{"formula": "SnPt₂S₂Se₄", "sg": "P3m1", "xc": "r²SCAN+rVV10", "a [Å]": 3.704, "lattice constant c [Å]": 16.67, "mass density [g/cc]": 7.451, "average nearest-neighbour interatomic distance [Å]": 2.529}
{"formula": "HI3", "sg": "P21/m", "case": "at 4.5 GPa", "xc": "HSE06+D3", "a [Å]": 5.426, "lattice parameter b [Å]": 3.986, "lattice constant c [Å]": 10.84, "mass density [g/cc]": 5.522, "average nearest-neighbour interatomic distance [Å]": 2.142, "minimum distance from I to its nearest neighbors [Å]": 1.628}
{"formula": "cubic SrSnO₃", "sg": "Pm3̄m", "xc": "HSE", "a [Å]": 4.060, "mass density [g/cc]": 6.311, "average nearest-neighbour interatomic distance [Å]": 2.198, "minimum distance from Sr to its nearest neighbors [Å]": 2.871, "distance from Sr to its farthest first-shell neighbor [Å]": 2.871, "observed": "SrSnO3 (perovskite, Pnma): density = 6.434 g/cm³ (from unit-cell volume)"}
{"formula": "Yb3InC", "sg": "Pm-3m", "case": "-0.5% uniaxial strain along [111]", "xc": "r²SCAN", "a [Å]": 4.973, "mass density [g/cc]": 8.720, "average nearest-neighbour interatomic distance [Å]": 2.691, "minimum distance from Yb to its nearest neighbors [Å]": 2.487, "distance from Yb to its farthest first-shell neighbor [Å]": 2.487, "average transverse strain [%]": 0.139}
{"formula": "BaCd2P2", "sg": "P-3m1", "case": "-3% biaxial strain in the (11-20) plane", "xc": "r²SCAN", "a [Å]": 4.348, "lattice constant c [Å]": 7.373, "mass density [g/cc]": 5.697, "average nearest-neighbour interatomic distance [Å]": 2.728, "minimum distance from Cd to its nearest neighbors [Å]": 2.619, "distance from Cd to its farthest first-shell neighbor [Å]": 2.714, "observed": "unstrained BaCd2P2 (P-3m1): a = 4.402 Å (powder, Guinier X-ray diffraction)"}
{"formula": "CuGaTe₂", "sg": "Pm", "case": "-0.8% biaxial strain in the (001) plane", "xc": "r²SCAN+D3(BJ)", "a [Å]": 4.116, "lattice parameter b [Å]": 4.087, "lattice constant c [Å]": 6.133, "mass density [g/cc]": 6.256, "average nearest-neighbour interatomic distance [Å]": 2.629, "minimum distance from Ga to its nearest neighbors [Å]": 2.622, "observed": "unstrained CuGaTe2 (chalcopyrite, I-42d): density = 5.99 g/cm³"}
{"formula": "Ta₂Co₆B", "sg": "Fm3̄m", "case": "spins ferromagnetic", "xc": "GGA-PBEsol", "a [Å]": 7.345, "mass density [g/cc]": 12.17, "average nearest-neighbour interatomic distance [Å]": 2.066}
{"formula": "Pd6AuCu", "sg": "P4/mmm", "xc": "r²SCAN", "a [Å]": 3.905, "lattice constant c [Å]": 7.781, "mass density [g/cc]": 12.58, "average nearest-neighbour interatomic distance [Å]": 2.715}
{"formula": "MnIr₃", "sg": "I4/mmm", "case": "spins parallel", "xc": "GGA-PBEsol", "a [Å]": 3.774, "lattice constant c [Å]": 7.557, "mass density [g/cc]": 19.49, "average nearest-neighbour interatomic distance [Å]": 2.669}
{"formula": "Tl₄SnSe₈", "sg": "R3m", "case": "-2.25% uniaxial strain along [0001]", "xc": "r²SCAN", "a [Å]": 8.213, "lattice constant c [Å]": 19.45, "mass density [g/cc]": 6.876, "average nearest-neighbour interatomic distance [Å]": 2.703, "minimum distance from Se to its nearest neighbors [Å]": 2.649, "distance from Se to its farthest first-shell neighbor [Å]": 2.930}
{"formula": "Hg₃Zn₅S₆Se₂", "sg": "P3m1", "case": "-1.6% biaxial strain in the (0001) plane", "xc": "r²SCAN", "a [Å]": 3.896, "lattice constant c [Å]": 26.92, "mass density [g/cc]": 6.001, "average nearest-neighbour interatomic distance [Å]": 2.391, "minimum distance from Se to its nearest neighbors [Å]": 2.427, "distance from Se to its farthest first-shell neighbor [Å]": 2.620}
{"formula": "thiourea (CH₄N₂S)", "sg": "Pnma", "case": "+1.2% uniaxial strain along [001]", "xc": "HSE06+D3", "a [Å]": 7.413, "lattice parameter b [Å]": 8.506, "mass density [g/cc]": 1.445, "average nearest-neighbour interatomic distance [Å]": 1.139, "minimum distance from S to its nearest neighbors [Å]": 1.704, "distance from S to its farthest first-shell neighbor [Å]": 1.704, "observed": "CH4N2S (Pnma): a = 7.657, b = 8.588, c = 5.485 Å (diffraction, on the paper's own axes)"}
{"formula": "Y₄Ag₄Se₃STe₄", "sg": "Pm", "xc": "HSE", "a [Å]": 7.972, "lattice parameter b [Å]": 4.592, "lattice constant c [Å]": 12.05, "mass density [g/cc]": 6.045, "average nearest-neighbour interatomic distance [Å]": 2.807, "conventional unit-cell parameter β [deg]": 102.8}
{"formula": "HfPd₈", "sg": "I4/mmm", "case": "+1% uniaxial strain along [001]", "xc": "r²SCAN", "a [Å]": 8.327, "lattice constant c [Å]": 3.986, "mass density [g/cc]": 12.38, "average nearest-neighbour interatomic distance [Å]": 2.763, "minimum distance from Pd to its nearest neighbors [Å]": 2.761, "distance from Pd to its farthest first-shell neighbor [Å]": 2.812}
{"formula": "In₂Ga₅PSb₆", "sg": "R3m", "xc": "r²SCAN", "a [Å]": 4.358, "lattice constant c [Å]": 75.00, "mass density [g/cc]": 5.411, "average nearest-neighbour interatomic distance [Å]": 2.630, "minimum distance from In to its nearest neighbors [Å]": 2.753, "distance from In to its farthest first-shell neighbor [Å]": 2.821}
{"formula": "La₂Ni₄ZnGa₃", "sg": "P4̄m2", "case": "-2.4% uniaxial strain along [110]", "xc": "r²SCAN", "a [Å]": 4.227, "lattice constant c [Å]": 9.675, "mass density [g/cc]": 7.570, "average nearest-neighbour interatomic distance [Å]": 2.573, "minimum distance from Zn to its nearest neighbors [Å]": 2.459, "distance from Zn to its farthest first-shell neighbor [Å]": 2.459}
{"formula": "C₃H₆N₁₀O₃", "sg": "P1", "xc": "r²SCAN+D3(BJ)", "remark": "doubtful", "a [Å]": 3.979, "distance from O to its farthest first-shell neighbor [Å]": 1.270, "observed": "a = 3.994, b = 6.999, c = 7.979 Å (single crystal, 296 K, single-crystal XRD, on the paper's own axes)"}
{"formula": "EuCu2Si2", "sg": "I4/mmm", "case": "at 16 GPa", "xc": "GGA-PBEsol", "a [Å]": 3.854, "lattice constant c [Å]": 9.561, "mass density [g/cc]": 7.840, "average nearest-neighbour interatomic distance [Å]": 2.421, "observed": "EuCu2Si2 (ThCr2Si2 type, I4/mmm) at ambient pressure: a = 4.055, c = 9.918 Å (powder, 300 K, X-ray diffraction)"}
{"formula": "PtRu8", "sg": "I4/mmm", "xc": "r²SCAN", "a [Å]": 8.062, "lattice constant c [Å]": 3.800, "mass density [g/cc]": 13.49, "average nearest-neighbour interatomic distance [Å]": 2.639}
{"formula": "NaNCO", "sg": "R3m", "xc": "HSE", "a [Å]": 3.650, "lattice constant c [Å]": 15.06, "mass density [g/cc]": 1.863, "average nearest-neighbour interatomic distance [Å]": 1.506, "observed": "a = 3.576, c = 15.1 Å, density = 1.937 g/cm³ (F5_1 type)"}
{"formula": "In₃GaAs₂Sb₂", "sg": "P3m1", "xc": "r²SCAN", "a [Å]": 4.394, "lattice constant c [Å]": 14.53, "mass density [g/cc]": 5.517, "average nearest-neighbour interatomic distance [Å]": 2.652}
{"formula": "orthorhombic CdP₂", "case": "at 3 GPa", "xc": "HSE", "a [Å]": 9.833, "lattice parameter b [Å]": 5.354, "lattice constant c [Å]": 5.111, "mass density [g/cc]": 4.304, "average nearest-neighbour interatomic distance [Å]": 2.270, "minimum distance from P to its nearest neighbors [Å]": 2.147, "observed": "CdP2 (Pna21): a = 9.9, b = 5.408, c = 5.171 Å (diffraction, on the paper's own axes); CdP2 (α, Pna21) at ambient pressure: density = 4.19 g/cm³ (single crystal, directly measured density)"}
{"formula": "BF₂", "sg": "P2₁/c", "case": "at 1 GPa", "xc": "HSE06+D3", "a [Å]": 4.607, "lattice parameter b [Å]": 6.530, "lattice constant c [Å]": 6.083, "mass density [g/cc]": 2.147, "average nearest-neighbour interatomic distance [Å]": 1.322, "minimum distance from B to its nearest neighbors [Å]": 1.319, "observed": "BF2 (P21/c): a = 4.826 Å (single crystal, single-crystal X-ray diffraction, on the paper's own axes); BF2 (monoclinic, P21/c) at ambient pressure: density = 1.92 g/cm³ (calculated from unit cell)"}
{"formula": "Pb₄SSe₂Te", "sg": "C2/m", "case": "+0.75% biaxial strain in the (001) plane", "xc": "r²SCAN", "a [Å]": 14.71, "lattice parameter b [Å]": 4.429, "lattice constant c [Å]": 7.543, "mass density [g/cc]": 7.859, "average nearest-neighbour interatomic distance [Å]": 3.079, "minimum distance from S to its nearest neighbors [Å]": 3.042}